r2SCAN+U predicts that NiO4Zn3 [Cm] has a cell volume per atom of 11.7 Å3/atom.
HSE06+D3 predicts that BrClPt [Cm] has a cell volume per atom of 25.1 Å3/atom.
PBE predicts that BeF3K [P212121] has a cell volume per atom of 15.7 Å3/atom.
r2SCAN gives CuNi4O5 [C2/m] a cell volume per atom of 9.2 Å3/atom.
r2SCAN+rVV10 predicts that CsF6HgSc [Pmmm] has a cell volume per atom of 19.1 Å3/atom.
PBE predicts that TaMoN [P4/nmm] has a cell volume per atom of 12.5 Å3/atom. Experiment gives it a volume of 12.34 Å³/atom (diffraction).
r2SCAN+rVV10 gives Ba2H2O [P-3m1] a cell volume per atom of 20.1 Å3/atom.
r2SCAN predicts that H2O2Si [Im-3] has a cell volume per atom of 11.9 Å3/atom.